Task: estimate the PBEsol result for Bi2O2Se (I4/mmm).
Answer: V/N 18.2 Å³ per atom
Experiment gives it a volume of 18.49 Å³/atom (diffraction).